According to PET-OMat-S (machine-learned potential), Cd1 Hg5 S3 Se3 [No. 156] has a softest optical mode frequency at q = 0 (negative if unstable) of 17.49 cm-1.

At the r²SCAN level, Al2 Ga2 N3 P1 [No. 8] (uniaxial strain ε = -2% along [001]) shows a theoretical bandgap of 0.29 eV.

At the r²SCAN level, Li2 Si1 Sn3 Te6 [No. 12] shows a theoretical bandgap of 0.00 eV.

Experimentally, C7H3ClN2O2 (P-1) has a volume of 12.91 Å³/atom (294 K, diffraction). At the PET-MAD-S 1.6+D3(BJ) (machine-learned potential) level, C7H3ClN2O2 [No. 2] shows a volume of 12.5 Å³/atom.

According to r2SCAN+D3(BJ), AuCl3 [P21/c] has a min. Au–1NN distance of 2.258 Å and a longest Au–X distance (X = first-shell neighbor) of 2.356 Å.

At the LDA level, Au8 In1 Sn2 [No. 12] shows a density of states within about 0.4 eV of the Fermi energy of 0.327 states/eV per atom.

At the BLYP level, Co1 Ir1 Ta1 Zn1 [No. 216] (remark: doubtful: it includes the strain energy of another functional's geometry) shows a formation energy per atom of -0.30 eV/atom.

At the r2SCAN+D3(BJ) level, CuAgSbO3 [Pc] (at 2.5 GPa) shows a CBM effective mass of 1.93 m_e.

According to GW (G0W0@r2SCAN), C8H26Al2N4 [P-1] (at 1.5 GPa) has a theoretical smallest valence-to-conduction band gap at the same k-point of 6.410 eV.

According to PBEsol, Fe2Mn [Cmcm] (remark: without LO-TO splitting) has a maximum zone-center phonon frequency (no LO-TO splitting) of 294 cm-1.

Measurements on PtMn (P4/mmm) find a volume of 13.79 Å³/atom (diffraction). At the LDA level, CuAu-I-type PtMn (remark: doubtful: the run may have ended in a false, metastable or unconverged electronic or spin state) shows a volume of 13.3 Å³/atom.

According to r²SCAN, Sb4 Sc5 Se1 [No. 87] has a density ρ of 5.372 g/cc, a mean NN distance of 2.865 Å, a lattice constant a of 9.164 Å, a unit-cell parameter c of 5.820 Å and a mean distance d_avg of the 6 nearest atoms from the Se site of 2.859 Å.